When Zn4SiGe3N8 (space group #1) is calculated with PBE, the lattice constant a is 5.469 Å, the lattice constant b is 5.504 Å, the lattice constant c is 6.402 Å, the density is 5.340 g/cm³ and the mean distance to the nearest neighbour is 1.873 Å.
When hafnium diselenide (space group #14) is calculated with PET-MAD-S 1.6 (machine-learned potential) (remark: without LO-TO splitting), the highest zone-center phonon is 250 cm⁻¹.
We ran RPBE on gold and found that its elastic constant C44 is 49.95 GPa, its Poisson's ratio (Hill average) is 0.407, its longitudinal speed of sound in a polycrystal is 3.271 km/s, its transverse speed of sound in a polycrystal is 1.296 km/s and its elastic Debye temperature is 165.9 K. Measurements on it find a C44 of 41.5 GPa (fcc, single crystal, 298 K), a Poisson's ratio of 0.44 (293 K), a longitudinal speed of sound of 3240 m/s (293 K, hard drawn), a transverse speed of sound of 1.2 km/s (polycrystal, 295 K) and a Debye temperature of 165 K (fcc).
We ran LAK on CdNi4Ge (space group #187) and found that its density of states within about 0.2 eV of the Fermi level is 0.641 states/eV per atom.
We ran PET-MAD-S 1.6 (machine-learned potential) on ordered Ta0.5Nb0.5Sb (space group #44) and found that its bulk modulus is 119 GPa.
We ran PBEsol+D3 on AlGa2N3 (space group #8) (under biaxial strain of -4.5% in the (100) plane) and found that its volume is 10.7 Å³ per atom.
When HgPbS2 (space group #156) is calculated with r2SCAN+rVV10, the volume is 30.0 Å³ per atom.
When MoW2Se9 (space group #164) is calculated with HSEsol, the calculated band gap is 0.00 eV.
When YNaGe2O6 (space group #123) is calculated with LDA (remark: doubtful: it includes the strain energy of another functional's geometry), the formation energy is -2.41 eV per atom.
We ran PBE on ordered Cd0.5Zn0.5O (space group #26) (uniaxial [100] strain of +1.5%) and found that its lattice constant a is 3.492 Å, its lattice constant b is 6.031 Å, its lattice constant c is 5.557 Å, its density is 5.955 g/cm³, its mean distance to the nearest neighbour is 2.059 Å and its shortest distance from Cd to its first shell of neighbours is 2.214 Å.
When zinc-blende Si0.5Ge0.5 is calculated with GFN1-xTB (tight binding), the shear modulus (Hill average) is 39.21 GPa, the Young's modulus (Hill average) is 100.4 GPa, the elastic constant C11 is 114.5 GPa, the elastic constant C12 is 57.30 GPa and the elastic constant C44 is 48.44 GPa.
We ran PBE on CoTaZrSi2 (space group #119) (under biaxial strain of -3% in the (001) plane) and found that its density of states within about 0.2 eV of the Fermi level is 0.741 states/eV per atom, its spin polarisation near the Fermi level is 8.02 %, its largest spin moment on one atom is 1.099 μB, its energy relative to the unstrained cell is 24.65 meV/atom and its mean in-plane stress, positive in tension is -8.336 GPa.
When SnTiSr2O6 (space group #87) is calculated with PBEsol, the formation energy is -2.81 eV per atom.
When lithium niobite (LiNbO2) (under biaxial strain of +1% in the (0001) plane) is calculated with r2SCAN, the calculated band gap is 1.75 eV.
When Nb2ZrSnS8 (space group #156) is calculated with PBE+D3(BJ), the volume is 20.2 Å³ per atom.
When MgZnAl4O8 (space group F-43m) is calculated with PBEsol, the electron effective mass is 0.36 electron masses.
We ran LDA on AlAgNi2 (space group #225) and found that its lowest optical phonon at the zone centre (negative if imaginary) is 177.2 cm⁻¹.
We ran SevenNet-l3i5 (machine-learned potential) on Hf3SnPb2O9 (space group #123) (remark: without LO-TO splitting) and found that its highest zone-center phonon is 715 cm⁻¹.
When an isolated sheet of bismuth telluroiodide (+0.75% in-plane biaxial strain) is calculated with HSE06@PBE, the calculated band gap is 1.99 eV.
We ran LDA on PdPtFeCr (space group #25) ([001]–[010] shear strain: +3.38%) and found that its density of states within about 0.4 eV of the Fermi level is 1.011 states/eV per atom.
When AlCu2ScO4 (space group #164) is calculated with r2SCAN, the volume is 11.3 Å³ per atom.
When GaNaSe2 (space group #140) is calculated with HSE06@PBE, the calculated band gap is 2.44 eV.
We ran PBE on aluminum antimonide (space group #194) and found that its density of states within about 0.2 eV of the Fermi level is 0.615 states/eV per atom.
When an isolated sheet of indium monoselenide is calculated with PBE, the electron affinity is 3.78 eV.